1. Nb2Pd3Pt3 [C222]: rev-vdW-DF2 calculated band gap 0.0 eV
2. AlMoV2 [P4_2/mmc]: HSE06 hybrid DFT volume 14 Å³/atom
3. CmCo2 [Fd-3m], in the CmPt2 lattice: PBEsol+SOC net magnetic moment 2.9 μB/atom
4. WAsO4 [Amm2]: DFT (PBEsol) formation energy -1.6 eV/atom
5. Zn2Be3O5 [R3m]: MACE-MPA-0+D3(BJ) (machine-learned potential) formation energy -2.2 eV/atom
6. Ba4N2HCl [R-3m]: PET-MAD-S 1.6 (machine-learned potential) formation energy -1.2 eV/atom
7. SiGeO4 [P1], biaxially strained by +0.5% in the (100) plane: rigid-ion Morse (force field) volume 14 Å³/atom
8. Cu2SrO2 [I4_1/amd], biaxially strained by +1% in the (001) plane: r2SCAN meta-GGA (remark: without LO-TO splitting) highest zone-center phonon frequency 613 cm-1
9. double perovskite Cs2NaYI6 [Fm-3m]: GW (G0W0@r²SCAN) calculated band gap 5.5 eV; vs experiment: Cs2NaYI6 (P21/c): optical gap 3.65 eV (powder, diffuse reflectance)
10. Ca5B3O9F [Cm], 8 GPa: EV93 mean electronic relative permittivity 2.890, long-wavelength refractive index (mean over directions) 1.700
11. BiScS2 [P1]: DFT (PBEsol) lowest optical phonon at the zone centre (negative if imaginary) 38.35 cm⁻¹
12. NbRhCo2 [P4/mmm]: PET-OMAD-S (machine-learned potential) elastic constant C44 175.1 GPa, Poisson's ratio (Hill average) 0.250, longitudinal speed of sound in a polycrystal 6.272 km/s, transverse speed of sound in a polycrystal 3.622 km/s, elastic Debye temperature 515.7 K
13. Bi6In3CaSr2 [C2/m], shear strain of +4.5% between the [001] and [010] directions: PET-OMat-S (machine-learned potential) lowest optical phonon at the zone centre (negative if imaginary) 19.60 cm⁻¹
14. MgCa3PSbI2 [Pm]: r2SCAN meta-GGA (remark: doubtful) mean electronic relative permittivity 5.818, long-wavelength refractive index (mean over directions) 2.412
15. ScCd2Ge [P4/mmm]: DFT (PBEsol) lowest optical phonon at the zone centre (negative if imaginary) 78.53 cm⁻¹
16. VHfSi2O7 [C2], 3 GPa: r2SCAN meta-GGA volume 11 Å³/atom
17. AuCaSrP [F-43m]: DFT-LDA hole mass (harmonic mean over directions) 0.117 m_e
18. Pd2LaBa [P4/mmm]: GAM bulk modulus 37 GPa
19. Cu4Nb [I4/m]: DFT (PBEsol) (remark: without LO-TO splitting) highest zone-center phonon frequency 249 cm-1
20. CaZn2SnSi [I-4m2]: r²SCAN+SOC formation energy -0.2 eV/atom
21. Al5N3O3 [Pmm2]: DFT-LDA mean electron effective mass 0.52 m_e
22. InAgZr2 [Pmmm]: r2SCAN meta-GGA phonon-limited resistivity at 300 K 23 μΩ cm
23. AuNa2KO2 [Pnnm]: SevenNet-l3i5 (machine-learned potential) volume 19 Å³/atom; vs experiment: volume 18.71 Å³/atom (diffraction)
24. GaPdO2 [R-3m]: DFT (PBEsol) formation energy -1.3 eV/atom
25. Al2CdGeSbAs3 [Cm]: HSE06 hybrid DFT formation energy -0.3 eV/atom
26. Al3Ir3TiHf2Mg3 [Imm2], biaxially strained by +0.75% in the (001) plane: GLLB-SC calculated smallest direct gap 1.696 eV
27. BiNb3TaN3 [Cm]: r2SCAN meta-GGA density of states within about 0.2 eV of the Fermi level 0.321 states/eV per atom
28. V3W2C5 [P-6m2]: DFT-LDA density of states within about 0.2 eV of the Fermi level 0.686 states/eV per atom
29. MoBa3O6 [C2/m], biaxially strained by +2% in the (010) plane: HSE06 hybrid DFT calculated smallest direct gap 3.628 eV
30. SnAlLu [P-6m2]: HSE06 hybrid DFT (remark: without LO-TO splitting) highest zone-center phonon frequency 220 cm-1
31. W3Nb2Mo [P4/mmm]: SCAN+rVV10 density of states within about 0.2 eV of the Fermi level 0.397 states/eV per atom
32. Ga4CN2O [I-42m]: r2SCAN meta-GGA (remark: without LO-TO splitting) highest zone-center phonon frequency 781 cm-1